First-principles data

* wurtzite GaP (space group P6₃mc), uniaxial ε_[112̄0] = +2.4%, ε⊥ = 0: PBE electron effective mass 0.17 electron masses; vs lab value: GaP (F-43m): electron mass = 0.25 m_e (n-type, cyclotron mass, B along [100], pulsed-field cyclotron resonance)
* Fe₈Co₇Ni (space group P4/mmm), -0.5% (001) biaxial strain: WC magnetic moment 2.23 μB per atom
* Y₂Ru₃Ni (space group R3̄m), +3% (112̄0) biaxial strain: PBEsol strain normal to the (11-20) plane -3.111 %
* Au₂Se₃ (space group Fdd2): SevenNet-0 (machine-learned potential) (remark: doubtful: it relaxed to a cell whose proportions differ from the given one's by over 8%; without LO-TO splitting) highest zone-center phonon 183 cm⁻¹
* Mn₂AlP₂ (space group Cmmm): r2SCAN magnetic moment 1.04 μB per atom
* Mn₆Cd₂CN (space group P4/mmm): PET-OMat-S (machine-learned potential) formation energy -0.06 eV per atom
* NbTiAl₁₀ (space group P312): vdW-DF-cx (remark: doubtful) density of states within about 0.4 eV of the Fermi level 0.627 states/eV per atom
* zinc-blende ZnSe (space group F4̄3m): r2SCAN Poisson's ratio (Hill average) 0.297, longitudinal speed of sound in a polycrystal 4.487 km/s, transverse speed of sound in a polycrystal 2.410 km/s, elastic Debye temperature 283.3 K; vs lab value: Poisson's ratio = 0.29, longitudinal speed of sound = 4.58 km/s, transverse speed of sound = 2.46 km/s, Debye temperature = 273 K (from elastic constants, from measured elastic constants)